{"formula": "MnNiSeS", "sg": "#25", "case": "superlattice with 1/1 periodicity", "xc": "optPBE-vdW", "formation energy [eV per atom]": -0.5}
{"formula": "In4HgSeTe2", "sg": "#10", "xc": "LDA", "calculated band gap [eV]": 0.0}
{"formula": "RuCoCuGa", "sg": "#99", "xc": "LDA", "density of states within about 0.4 eV of the Fermi level [states/eV per atom]": 1.133, "spin polarisation near the Fermi level [%]": -34.04, "largest spin moment on one atom [μB]": 1.067}
{"formula": "TiAu2", "sg": "#191", "xc": "LDA", "density of states within about 0.4 eV of the Fermi level [states/eV per atom]": 0.724}
{"formula": "BaPbTi2O6", "sg": "#99", "case": "superlattice with 2/2 periodicity", "xc": "HSE06+BSE", "remark": "doubtful: differences from other cells or methods may come from unequal k-meshes, smearings or other settings", "reflectance at 589 nm [%]": 18.80, "refractive index at 589 nm": 2.531}
{"formula": "LaYIr2Zn", "sg": "#59", "case": "superlattice with 2/2 periodicity", "xc": "SevenNet-0 (machine-learned potential)", "shear modulus (Hill average) [GPa]": 21.01, "Young's modulus (Hill average) [GPa]": 59.12, "Poisson's ratio (Hill average)": 0.407, "longitudinal speed of sound in a polycrystal [km/s]": 3.571, "transverse speed of sound in a polycrystal [km/s]": 1.416, "elastic Debye temperature [K]": 171.9}
{"formula": "ZrTaSiGe3", "sg": "#25", "case": "superlattice with 1/1 periodicity", "xc": "BEEF-vdW", "remark": "doubtful: it includes the strain energy of another functional's geometry", "formation energy [eV per atom]": -0.2}
{"formula": "NiAs-type AlP", "sg": "P63/mmc", "xc": "PET-MAD-S 1.6 (machine-learned potential)", "elastic constant C44 [GPa]": 27.16, "Poisson's ratio (Hill average)": 0.313, "longitudinal speed of sound in a polycrystal [km/s]": 7.249, "transverse speed of sound in a polycrystal [km/s]": 3.783, "elastic Debye temperature [K]": 499.8, "measured": "AlP (F-43m): Debye temperature = 687 K (300 K)"}
{"formula": "Ti3GeN", "sg": "#63", "xc": "r²SCAN+SOC", "density of states within about 0.4 eV of the Fermi level [states/eV per atom]": 0.518}
{"formula": "ZrSnSi2O8", "sg": "P2/c", "case": "2 + 2 superlattice", "xc": "r2SCAN", "formation energy [eV per atom]": -2.8}
{"formula": "CsCl-type RhIn", "sg": "#221", "xc": "LDA", "density of states within about 0.4 eV of the Fermi level [states/eV per atom]": 0.502}
{"formula": "SrCaAg", "sg": "Cmcm", "xc": "MACE-MPA-0 (machine-learned potential)", "bulk modulus [GPa]": 20}
{"formula": "Mo2RhNi", "sg": "#59", "xc": "OFR2", "remark": "doubtful: it includes the strain energy of another functional's geometry", "formation energy [eV per atom]": -0.1}
{"formula": "SrCaAg2AsP", "sg": "#156", "case": "superlattice with 1/1 periodicity", "xc": "r2SCAN", "formation energy [eV per atom]": -0.9}
{"formula": "Mo6AlPt", "sg": "#200", "case": "superlattice with 1/1 periodicity", "xc": "PET-MAD-S 1.6 (machine-learned potential)", "formation energy [eV per atom]": -0.2}
{"formula": "magnesia", "xc": "HSE06", "volume [Å³ per atom]": 9, "measured": "volume = 9.34 Å³/atom (diffraction)"}